First-principles data

ZnSn2Mg3O6 (P4mm), at 4.5 GPa
functional: r2SCAN
average electron effective mass: 0.30 m_e

Zn2Cd2MgO5 (P1), -2% biaxial strain in the (001) plane
functional: PBEsol
remark: doubtful: it relaxed to a cell whose proportions differ from the given one's by over 8%
cell volume per atom: 13 Å3/atom

NbSc2Sb (P4/mmm)
functional: PBEsol
remark: without LO-TO splitting
maximum zone-center phonon frequency (no LO-TO splitting): 257 cm-1

GaHg2AgTe4 (I-42m), -2.25% biaxial strain in the (001) plane
functional: r2SCAN
cell volume per atom: 33 Å3/atom

MoV4Ta (Cmmm)
functional: HSE06
lowest optical phonon frequency at Γ (imaginary shown as negative): 134.4 cm-1

SnGa2I6 (R3)
functional: SevenNet-0+D3(BJ) (machine-learned potential)
Voigt–Reuss–Hill shear modulus: 5.64 GPa
isotropic Young's modulus in the Voigt–Reuss–Hill (VRH) scheme: 14.98 GPa
stiffness matrix element C11: 25.89 GPa
stiffness matrix element C12: 10.89 GPa
stiffness matrix element C13: 9.45 GPa
stiffness matrix element C33: 19.78 GPa

RhCr2Ta3 (P4/mmm), on the lattice of Ta3Mo2Rh
functional: PBEsol
near-Fermi-level density of states (DOS, window half-width ≈ 0.2 eV): 0.785 states/eV per atom

Ni4PtMn (C2/m)
functional: MACE-MPA-0 (machine-learned potential)
Voigt–Reuss–Hill shear modulus: 88.25 GPa
isotropic Young's modulus in the Voigt–Reuss–Hill (VRH) scheme: 229.4 GPa
Poisson's ratio (Hill): 0.300
polycrystalline longitudinal sound velocity: 5.288 km/s
transverse wave speed cT in a polycrystalline solid: 2.828 km/s
Debye temperature derived from elastic moduli: 409.0 K

bismuthinite (Bi2S3) (Pnma)
functional: r2SCAN+D3(BJ)
crystal density: 6.824 g/cc
avg. NN distance rNN: 2.654 Å
lattice parameter a: 11.35 Å
cell parameter along the b axis: 3.982 Å
lattice parameter c: 11.07 Å
average distance from the Bi site to the atoms in its nearest-neighbour shell: 2.757 Å
experiment: density 6.78 g/cm³ (orthorhombic, 298 K), a = 11.316, b = 3.971, c = 11.178 Å (diffraction, on the paper's own axes)

ZnPd3Sc2Si4 (P-4m2)
functional: HISS
cell volume per atom: 16 Å3/atom

Fe5ZrNb4 (P4/mmm), at 6 GPa
functional: PET-OMat-S (machine-learned potential)
Voigt–Reuss–Hill shear modulus: 52.28 GPa
isotropic Young's modulus in the Voigt–Reuss–Hill (VRH) scheme: 144.1 GPa
stiffness matrix element C11: 266.1 GPa
stiffness matrix element C12: 160.4 GPa
stiffness matrix element C13: 165.5 GPa
stiffness matrix element C33: 263.8 GPa

MgSO (Imm2)
functional: r2SCAN
cell volume per atom: 15 Å3/atom

ThCr2Si2-type Pd2BaAs2 (I4/mmm)
functional: HSE12s
calculated band gap: 0.0 eV
experiment: band gap 0 eV (a metal, no gap)

Al7Co5 (Amm2), +4.5% shear strain between [100] and [010]
functional: HSE06
calculated band gap: 0.0 eV

Ca2SrAs2 (P-3m1)
functional: r2SCAN
calculated band gap: 1.9 eV

Al3Cu4PtRu2 (P3m1)
functional: r2SCAN
crystal density: 8.235 g/cc
avg. NN distance rNN: 2.430 Å
lattice parameter a: 4.132 Å
lattice parameter c: 9.986 Å
average distance from the Ru site to the atoms in its nearest-neighbour shell: 2.685 Å

SrHOCl (P6_3mc)
functional: HSE06
crystal density: 3.094 g/cc
avg. NN distance rNN: 1.816 Å
lattice parameter a: 4.161 Å
lattice parameter c: 10.03 Å
min. NN distance for Sr: 2.492 Å

V2Ti3C3N2 (I4/mmm)
functional: HSE06
near-Fermi-level density of states (DOS, window half-width ≈ 0.2 eV): 0.330 states/eV per atom

NaBaHgSb (F-43m)
functional: LDA
remark: doubtful
harmonic mean of the directional hole effective masses: 1.357 m_e

Ag3Cs2I2Br3 (C2/m)
functional: HSE06
calculated band gap: 3.5 eV

ScInN2 (Pmc2_1), on the lattice of InGaN2
functional: r2SCAN
average electron effective mass: 0.38 m_e

CuCsAs (C2/m), -0.5% biaxial strain in the (100) plane
functional: r2SCAN
near-Fermi-level density of states (DOS, window half-width ≈ 0.2 eV): 0.620 states/eV per atom

Ga2TeS (P-3m1), +1.6% uniaxial strain along [1-100], other dimensions held
functional: HSE06+D3
calculated band gap: 0.7 eV

Ru2As3P (Pm)
functional: PBEsol
remark: without LO-TO splitting
maximum zone-center phonon frequency (no LO-TO splitting): 420 cm-1

CBr3F (Pnma)
functional: PBEsol0
calculated band gap: 5.4 eV

Ga2BeTe4 (I-4), +2% biaxial strain in the (001) plane, other dimensions held
functional: r2SCAN
remark: doubtful
average electron effective mass: 0.45 m_e

CdK2Ge (Cmcm), at 3 GPa
functional: r2SCAN50
calculated band gap: 2.0 eV

Cu (Fm-3m)
functional: PBEsol
near-Fermi-level density of states (DOS, window half-width ≈ 0.2 eV): 0.296 states/eV per atom
average Fermi velocity: 10.96 10⁵ m/s
Voigt–Reuss–Hill shear modulus: 58.66 GPa
isotropic Young's modulus in the Voigt–Reuss–Hill (VRH) scheme: 157.3 GPa
stiffness matrix element C11: 204.2 GPa
stiffness matrix element C12: 144.4 GPa
experiment: shear modulus 46 GPa (fcc), Young's modulus 129.8 GPa (isotropic), C11 168.3 GPa (fcc), C12 121 GPa (fcc, single crystal)

Cu8Pt (I4/mmm)
functional: OFR2
near-Fermi-level density of states (DOS, window half-width ≈ 0.2 eV): 0.301 states/eV per atom

monoclinic benzene (C6H6) (P21/c), +1.5% biaxial strain in the (001) plane
functional: r2SCAN+D3(BJ)
cell volume per atom: 9 Å3/atom
experiment: unstrained C6H6 (P21/c): volume 8.31 Å³/atom (120 K, diffraction)

ZnNi3 (I4/mmm)
functional: MS1
remark: doubtful: the average over energy may be far from the value at the Fermi level itself, and can even change the other way
near-Fermi-level density of states (DOS, window half-width ≈ 0.2 eV): 0.594 states/eV per atom

Mg3MnO4 (Pmmm), -1.6% biaxial strain in the (010) plane
functional: PBEsol
largest single-site spin moment (m_max): 4.304 Bohr magnetons
magnetocrystalline anisotropy energy (positive for an easy axis): 0.000 meV atom⁻¹
volumetric magnetocrystalline anisotropy Kmc (positive for easy axis, negative for easy plane): -0.006 MJ/m³
mL (most magnetic element): -0.001 Bohr magnetons
E(ε) − E(0): 5.083 meV atom⁻¹
mean in-plane stress σ∥ (positive = tensile): -5.217 GPa